RbLiSO4 [F-43m] by vdW-DF2 -> calculated bandgap 4.44 eV
O6Ru2Sr [P-31m], +1.6% (10-10) biaxial strain by PET-MAD-S 1.6 (machine-learned potential) (remark: without LO-TO splitting) -> highest phonon wavenumber at q = 0 (without LO–TO splitting) 643 cm⁻¹; vs observed: unstrained O6Ru2Sr (layered hexagonal, Ru honeycomb, P-31m): highest zone-centre phonon 632.5 cm⁻¹ (powder, 300 K, polarized Raman)